Computed values

At the DFT-r2SCAN level, orthorhombic Al₄PtNi (Cmmm) shows a cell volume per atom of 14.1 A^3/atom.

According to MS-PBEl, Y3AlN4 (R3m) has a cell volume per atom of 16.4 A^3/atom.

According to vdW-DF2, AcSBr (P4/nmm) has a cell volume per atom of 34.4 A^3/atom.

At the DFT-HSE06 level, orthorhombic Ti₅Ga (Cmmm) shows a cell volume per atom of 16.6 A^3/atom.

According to DFT-PBEsol, rhombohedral B₂AsSb (R3m) has a cell volume per atom of 15.8 A^3/atom.

At the vdW-DF3-opt2 level, monoclinic Ag₂CaCl₄ (C2/m) shows a cell volume per atom of 25.2 A^3/atom.

At the PET-MAD-S 1.6 (machine-learned potential) level, SiC (Imm2) shows a cell volume per atom of 10.7 A^3/atom. As measured, SiC (R3m) has a volume of 10.33 Å³/atom (diffraction).

At the DFT-PBEsol level, monoclinic Ba₂Zn₂Al (C2/m) shows a cell volume per atom of 28.6 A^3/atom.

At the DFT-r2SCAN level, trigonal In₅AlN₄As₂ (P3m1) shows a cell volume per atom of 18.3 A^3/atom.

At the rigid-ion Morse (force field) level, MgO (P42/mnm) (-1% uniaxial strain along [110]) shows a cell volume per atom of 12.6 A^3/atom. In the lab, unstrained MgO (Fm-3m) shows a volume of 9.34 Å³/atom (diffraction).

According to r²SCAN-L, cubic MgHfPd₂ (Fm3̄m) (+2% (111) biaxial strain) has a cell volume per atom of 17.5 A^3/atom.

At the PET-OMat-S (machine-learned potential) level, orthorhombic Sc₂AgCu (Cmcm) shows a cell volume per atom of 18.8 A^3/atom.

At the SevenNet-l3i5 (machine-learned potential) level, monoclinic Fe₂Co (C2/m) shows a cell volume per atom of 11.7 A^3/atom.

At the BEEF-vdW level, monoclinic Mg₂Cd₂STe₃ (Cm) (-3.6% (001) biaxial strain) shows a cell volume per atom of 31.8 A^3/atom.

According to PBE0, rhombohedral In₃GaP₃Sb (R3m) (uniaxial [11̄00] strain of +1.5%) has a cell volume per atom of 26.6 A^3/atom.

According to DFT-HSE06, tetragonal SrYRu₂Si₂ (P4mm) has a cell volume per atom of 21.7 A^3/atom.

According to MACE-MPA-0 (machine-learned potential), trigonal Mg₄SSeTe₂ (P3m1) has a cell volume per atom of 29.7 A^3/atom.

At the r²SCAN+SOC level, rhombohedral TlAsTe₂ (R3m) shows a cell volume per atom of 31.3 A^3/atom.

At the DFT-PBEsol level, rhombohedral InGaAl₂N₄ (R3m) shows a cell volume per atom of 11.9 A^3/atom.

At the DFT-PBEsol level, tetragonal ZrTiCuIn (P4mm) shows a cell volume per atom of 17.5 A^3/atom.

According to DFT-PBEsol, rock-salt InN (Fm-3m) (+0.5% uniaxial strain along [111]) has a cell volume per atom of 12.6 A^3/atom. Experiment gives unstrained InN (P63mc) a volume of 15.39 Å³/atom (diffraction).

At the r²SCAN+SOC level, rhombohedral Ca₂PtCu₃ (R3̄m) shows a cell volume per atom of 17.2 A^3/atom.

At the SevenNet-0 (machine-learned potential) level, InGa3P2Sb2 (Amm2) shows a cell volume per atom of 26.5 A^3/atom.

At the PET-MAD-S 1.6+D3(BJ) (machine-learned potential) level, trigonal InGa₅P₃Sb₃ (P3m1) shows a cell volume per atom of 24.9 A^3/atom.